formula & symmetry & case & method & cell volume per atom [Å³ per atom] & measured \\
\hline
tetragonal MoGeSi & I4mm & - & PET-MAD-S 1.6 (machine-learned potential) & 14.1 & - \\
monoclinic Au3In2Sn & C2/m & - & PET-OMat-S (machine-learned potential) & 22.7 & - \\
rhombohedral LiNO3 & R-3c & -0.5% [11-20] uniaxial strain & PET-MAD-S 1.6 (machine-learned potential) & 9.5 & - \\
AgCrSi2O6 & C2/c & - & PBE+U & 11.4 & - \\
TiBiFe2O6 & R3 & - & DFT-PBEsol & 11.3 & - \\
YNbSe2Te2 & P-6m2 & - & r2SCAN+D3(BJ) & 27.4 & - \\
tetragonal In3GaSe4 & I422 & +2.4% (110) biaxial strain & PET-MAD-S 1.6 (machine-learned potential) & 28.0 & - \\
Na6MnCl8 & Fm-3m & - & MACE-MPA-0 (machine-learned potential) & 24.4 & volume 23.59 Å³/atom (diffraction) \\
TiNbMoSi6 & P2 & +2.25% biaxial strain in the (001) plane & DFT-PBEsol & 14.3 & - \\
zinc-blende GaP & F-43m & - & GFN1-xTB (tight binding) & 22.5 & volume 20.24 Å³/atom (diffraction) \\
tetragonal Rb3NbSe4 & I-42m & 1.5 GPa & PET-OMat-S (machine-learned potential) & 42.8 & - \\
tetragonal NaAuRe2O8 & I-4 & - & DFT-PBEsol & 13.6 & - \\
hexagonal NbCrAlC & P-6m2 & +1.6% (11-20) biaxial strain & PET-OMAD-S (machine-learned potential) & 12.9 & - \\
rhombohedral Sc3GaO6 & R32 & R32 chemical order, 50% hetero-pairs & SevenNet-0 (machine-learned potential) & 11.5 & - \\
trigonal Sn5Ge3C4 & P3m1 & - & DFT-PBEsol & 18.8 & - \\
Tl2PbSe3 & C2/m & - & DFT-PBEsol & 26.9 & - \\